DFT results

r²SCAN gives YAM (YAM) a cell volume per atom of 13.6 A^3/atom. As measured, it has a volume of 13.60 Å³/atom (293 K, diffraction). r²SCAN predicts that Cd1 Mo1 Ti2 (No. 123) has a bulk modulus B of 127 GPa. diffusion Monte Carlo on cohesion (with LDA's fixed nodes) gives zinc-blende magnesium selenide (No. 216) a cohesive energy E_coh from diffusion quantum Monte Carlo of 3.55 eV atom⁻¹. Experimentally, MgSe (phase not stated) has a cohesive energy of 662 kJ/mol (heats of formation). r²SCAN gives the (10-12) facet of Mg9 Si5 (No. 176) a surface energy per unit area of 0.97 J/m². r²SCAN predicts that Ir1 Sb1 Ti1 (No. 129) has a ρ_calc of 11.23 g cm⁻³, an atomization energy per atom of 5.32 eV atom⁻¹ and a DOS at E_F of 0.221 per eV per atom. r²SCAN predicts that B6 Co21 In2 (No. 225) has a G-modulus of 72 GPa and an elastic modulus (E) of 193 GPa. HSE06 gives Ca1 O4 Sr1 (No. 12) a calculated minimum direct band gap of 4.89 eV. r²SCAN predicts that W2Co21B6 (Fm-3m) has a cell volume per atom of 9.7 A^3/atom. Measurements on it find a volume of 9.97 Å³/atom (diffraction). r²SCAN predicts that the (210) facet of Mo6 Si1 Zn1 (No. 200) has an electron work function of 4.39 eV. PBEsol predicts that O4 Pb1 Zr1 (No. 13) has a net spin moment of 0.00 Bohr magnetons per atom. vdW-DF-cx gives CuSbSe (Pmn21) a cell volume per atom of 20.9 A^3/atom. r²SCAN gives CoPb2 (I4/mcm) a cell volume per atom of 22.3 A^3/atom. vdW-DF-cx predicts that Al2 Sb2 Te5 (No. 164) has an E_form of -0.18 eV atom⁻¹. r²SCAN predicts that Ba1 K2 O7 Sb2 (No. 139) has a ρ_calc of 5.38 g cm⁻³, an energy above the convex hull of competing phases of 44 meV/atom and an atomization energy per atom of 4.37 eV atom⁻¹. r²SCAN+rVV10 gives the (101) facet of Ca1 Sn1 Sr1 (No. 62) a surface energy per unit area of 0.79 J/m². r²SCAN+DMFT at 600 K with J = 0.45 eV and a fixed double counting predicts that Mn3 Ti3 V2 (No. 160) (j: 0.45, double counting: fixed, bands: r2scan, kelvin: 600) has a spectral weight on magnetic ions normalised to the total at the poorer edge of the DMFT energy gap, assigned 0 if there is no gap or a broad band sets it of 0.00 %. r²SCAN gives FeSi-type RhSn a cell volume per atom of 17.1 A^3/atom. Measurements on RhSn (P213) find a volume of 16.90 Å³/atom (diffraction). r²SCAN gives Ag4 F5 Li1 (No. 79) a cell volume per atom of 12.8 A^3/atom. r²SCAN+U predicts that MgV6O5F19 (P1) (remark: not an altermagnet) has a current spin polarization along the optimal direction of 0.00 %, a maximum altermagnetic spin splitting of 0.00 eV and a mean altermagnetic band splitting of 0.000 eV. HSE06 predicts that Al1 Ba1 In1 Te4 (No. 23) has a calculated energy band gap of 1.85 eV. HSE06 predicts that AlTiNbO6 (Pc) has a calculated energy band gap of 3.78 eV. the RPA on the spins' coupling (on r²SCAN+U's orbitals) gives Mn3(PO4)2 (P21/c) an E_AFM − E_FM (RPA) of -9 meV per magnetic atom. HSE06 gives Ge1 In2 Mg1 N4 (No. 121) a calculated minimum direct band gap of 1.95 eV. r²SCAN predicts that CuBe2GaSe4 (I-42m) has a G-modulus of 42 GPa and an elastic modulus (E) of 107 GPa.